Computed values

Compound	Space group	Case	Functional	Remark	Bulk modulus B0 [GPa]	measured
Ga3Al2InN6	P31m	-	PET-OMat-S (machine-learned potential)	-	166	-
RhCu	P-6m2	-	PET-OMat-S (machine-learned potential)	-	185	-
CoPt3Ge2Si2	Pm	-	MACE-MPA-0 (machine-learned potential)	-	171	-
HfSn3S7Se	P3m1	-	SevenNet-0+D3(BJ) (machine-learned potential)	-	33	-
Si4C3Ge	P-4m2	-	r²SCAN	-	169	-
ZrCd3	Pm-3m	-	GGA-PBEsol	-	91	-
tau-manganese aluminum	-	-	LDA	-	155	-
In3GaAl2Sb6	Cm	-	PET-OMAD-S+D3(BJ) (machine-learned potential)	-	50	-
Co4ZnGe3	R3	-	MACE-MPA-0 (machine-learned potential)	-	165	-
Sn2SbBr	P-6m2	-	LDA	-	43	-
ordered Sn0.25Ge0.5Si0.25O2	Immm	-	rigid-ion Morse (force field)	-	259	-
YB2 (yttrium diboride)	P6/mmm	in the ScB2 lattice	PET-OMAD-S (machine-learned potential)	-	272	-
ScAlP2	P3m1	-	PET-OMat-S (machine-learned potential)	-	67	-
Pd5NiGe3	Amm2	-	SevenNet-l3i5 (machine-learned potential)	-	152	-
HgCd2S2Se	P3m1	-	PET-OMat-S (machine-learned potential)	-	49	-
ordered Mg0.2Zn0.8O	R3m	-	rigid-ion Morse (force field)	-	145	-
fcc elemental tin	-	-	LDA+SOC	doubtful: the differences between the cells may be largely numerical noise or rounding	59	Sn (I41/amd): bulk modulus 53 GPa
ordered Ge0.125Si0.875	P-4m2	-	GFN1-xTB (tight binding)	-	83	-
LaHo3N4	Pm-3m	-	SevenNet-l3i5 (machine-learned potential)	-	151	-
ZrWMnOs	I-4m2	-	PET-OMat-S (machine-learned potential)	-	213	-
rock-salt HfN	Fm-3m	-	GGA-PBEsol	doubtful	294	bulk modulus 260 GPa
RuCuAl6	P-6m2	-	PET-OMat-S (machine-learned potential)	-	112	-
Ni2GeSi	P21/m	-	MACE-MPA-0 (machine-learned potential)	-	150	-
LaIn3	Pm-3m	-	GGA-PBEsol	-	59	-
trigonal tellurium	P3_121	-	LDA	-	51	bulk modulus 23 GPa (298 K, isothermal)
ScYO3	R-3	-	SevenNet-0 (machine-learned potential)	-	153	-
ScP (scandium monophosphide)	P6_3mc	in the InP lattice	MACE-MPA-0 (machine-learned potential)	-	61	-
Fe2PtNi	Cmmm	-	EAM (force field)	-	172	-
LuYO3	P3m1	-	GGA-PBE	-	149	-
B4N3P	Pmm2	-	GFN1-xTB (tight binding)	-	293	-
AuLi3	Pm-3m	-	GGA-PBEsol	-	37	-
ZrSiSe (zirconium silicon selenide)	P4/nmm	in the ZrSiS lattice	MACE-MPA-0 (machine-learned potential)	-	210	ZrSiSe (tetragonal P4/nmm): bulk modulus 80 GPa (298 K, Birch-Murnaghan fit, B0' = 16, high-pressure synchrotron XRD)